| Compound | Symmetry | Case | Theory | Remark | Result | experimental value |
|---|---|---|---|---|---|---|
| MoCr₂Ge₆ | C222, #21 | - | DFT-PBE | - | lattice constant a 4.764 angstrom; b lattice parameter 8.220 angstrom; c lattice constant 6.682 angstrom; mass density 8.068 g/cm3; average nearest-neighbour interatomic distance 2.591 angstrom; minimum distance between any two atoms 2.572 angstrom | - |
| Ta2Nb2BC | P-3m1 | (10-10) surface, 10.8 Å film | DFT (LDA) | - | average nearest-neighbour interatomic distance 2.167 angstrom; slab thickness between the outermost nuclei 9.339 angstrom; minimum distance between any two atoms 2.087 angstrom | - |
| Mg4S2TeSe | Pm | - | DFT-PBEsol | - | ΔE_f -1.19 eV atom⁻¹ | - |
| GeS | R3m | - | DFT-PBE | - | ΔE_f -0.24 eV atom⁻¹ | GeS (Pnma): formation enthalpy -17 kcal/mol (298 K) |
| (11-20)-oriented TiS surface | P-6m2, #187 | 6.5 Å thin film | r2SCAN+rVV10 | doubtful: it includes the strain energy of another functional's geometry | surface energy σ 1.93 J m⁻² | - |
| (001)-oriented beta-InGaO₃ surface | - | 11.9 Å thin film | DFT-PBE | - | valence band maximum below the vacuum level 6.48 eV | - |
| TiAl3-type TaPd₃ | - | - | SevenNet-0 (machine-learned potential) | - | ΔE_f -0.47 eV atom⁻¹ | formation enthalpy -0.3742 eV/atom (direct synthesis calorimetry at 1473 K) |
| (11-20)-oriented delafossite YCuO₂ surface | R-3m, #166 | 3.5 Å thin film | DFT-PBEsol | - | valence band maximum below the vacuum level 4.79 eV | - |
| BiSbSeTe₂ | - | 2D sheet | WC | doubtful | valence band maximum below the vacuum level 5.28 eV | - |
| (10-10)-oriented wurtzite MgTe surface | - | 8.0 Å thin film | DFT (LDA) | - | valence band maximum below the vacuum level 6.04 eV | - |
| antifluorite Li₂S | - | - | DFT-HSE06 | - | theoretical largest spacing between adjacent energy levels near the Fermi level 4.332 eV; theoretical gap between the highest occupied and lowest unoccupied levels 4.332 eV | - |
| Ga₂TeSe | R3m, #160 | 2D sheet, layer number N = 1 | DFT (LDA) | - | theoretical band gap 1.22 eV | GaTe0.5Se0.5 (alloy, monoclinic, C2/m): band gap 1.8 eV (nanostructure, photoluminescence) |